Computed values

crystal	space group	system	experiment	method	result
AgZn3InS5	P1, No. 1	-	AgZn3InS5 (phase not stated): refractive index = 2.46 (at 532 nm, in the basal plane, 298 K)	r²SCAN	lowest optical phonon at the zone centre (negative if imaginary) 44.89 cm⁻¹; mean electronic relative permittivity 5.780; long-wavelength refractive index (mean over directions) 2.404
SrLi2GeS2Se2	C2	-	-	PET-OMat-S (machine-learned potential)	lowest optical phonon at the zone centre (negative if imaginary) 80.11 cm⁻¹
ordered Rb0.5K1.5NaP	P3m1, No. 156	-	-	LC-ωPBE	lowest optical phonon at the zone centre (negative if imaginary) 62.71 cm⁻¹
RbLi2SbBr6	R-3, No. 148	-	-	r²SCAN	lowest optical phonon at the zone centre (negative if imaginary) 40.00 cm⁻¹
CdO	Fm-3m	+1.6% biaxial strain in the (001) plane	-	PET-OMAD-S (machine-learned potential)	lowest optical phonon at the zone centre (negative if imaginary) 218.3 cm⁻¹
NaLiSe2	P-6m2	-	-	HISS	lowest optical phonon at the zone centre (negative if imaginary) -49.07 cm⁻¹
LaYSbC2	I4mm, No. 107	-	-	MACE-MPA-0 (machine-learned potential)	lowest optical phonon at the zone centre (negative if imaginary) -349.8 cm⁻¹
HgAl4Sb4S	R3m, No. 160	-	-	PET-OMat-S (machine-learned potential)	lowest optical phonon at the zone centre (negative if imaginary) 22.03 cm⁻¹
Ga2CO	R-3m, No. 166	in the unit cell of Al2CO	-	PBEsol	lowest optical phonon at the zone centre (negative if imaginary) 71.24 cm⁻¹
MgPdGa	I4mm, No. 107	-	-	MACE-MPA-0 (machine-learned potential)	lowest optical phonon at the zone centre (negative if imaginary) 130.4 cm⁻¹
K4SeSO6	P3m1	-3% biaxial strain in the (0001) plane	-	r²SCAN	lowest optical phonon at the zone centre (negative if imaginary) -56.66 cm⁻¹; mean electronic relative permittivity 2.491; long-wavelength refractive index (mean over directions) 1.578; birefringence (extraordinary less ordinary index) -0.040
wurtzite CdTe	P63mc, No. 186	+1% uniaxial deformation along [0001]	-	PBEsol	lowest optical phonon at the zone centre (negative if imaginary) 27.99 cm⁻¹
MgTa2O6	Imm2, No. 44	-	MgTa2O6 (P42/mnm): refractive index = 2.18 (along c, direct focusing in a polarizing microscope)	PBEsol	lowest optical phonon at the zone centre (negative if imaginary) 91.81 cm⁻¹; mean electronic relative permittivity 5.270; long-wavelength refractive index (mean over directions) 2.296
MoGeO2	R-3m, No. 166	-3% uniaxial deformation along [11-20]	-	HSE06	lowest optical phonon at the zone centre (negative if imaginary) 80.97 cm⁻¹
NaLiZrSe3	C2/m, No. 12	(001)-plane biaxial strain: -1.6%	-	PET-MAD-S 1.6 (machine-learned potential)	lowest optical phonon at the zone centre (negative if imaginary) 60.11 cm⁻¹
TiIn	P4/mmm, No. 123	in the unit cell of MnIn	-	MACE-MPA-0 (machine-learned potential)	lowest optical phonon at the zone centre (negative if imaginary) 187.4 cm⁻¹